First-principles data

DFT (r2SCAN) run on tetragonal La2Pd2Ga (space group P4/mbm) finished: mean atomic volume = 24 Å³ per atom
DFT (r2SCAN) run on monoclinic NaTa3O8 (space group C2/c) finished: mean atomic volume = 12 Å³ per atom [expt.: NaTa3O8 (Ibam): volume = 11.05 Å³/atom (diffraction)]
DFT (r2SCAN) run on orthorhombic Ti16CoC8As7 (space group Amm2) finished: mean atomic volume = 13 Å³ per atom
optB86b-vdW run on tetragonal MgGeP2 (magnesium germanium diphosphide) (space group I-42d) finished: mean atomic volume = 22 Å³ per atom
DFT (r2SCAN) run on Tm3Mg2Pd3 (space group P63/mcm) finished: mean atomic volume = 21 Å³ per atom
r2SCAN+rVV10 run on orthorhombic K3SeI (space group Pnma) finished: mean atomic volume = 43 Å³ per atom
DFT (r2SCAN) run on triclinic Pd7Au4Cd (space group P-1) finished: mean atomic volume = 16 Å³ per atom
r2SCAN+rVV10 run on monoclinic Sr3Zn2Sb4 (space group C2/m) finished: mean atomic volume = 30 Å³ per atom
hybrid DFT (HSE06) run on CrTiSbO6 (space group P42nm) finished: mean atomic volume = 11 Å³ per atom
HSEsol run on monoclinic BiIn15Te8Se16 (space group Cm) finished: mean atomic volume = 34 Å³ per atom
DFT (r2SCAN) run on orthorhombic Ca3Fe2O7 (space group Cmc2_1) finished: mean atomic volume = 11 Å³ per atom
DFT (r2SCAN) run on Ca7MgV8O16 (space group C2/m) finished: mean atomic volume = 11 Å³ per atom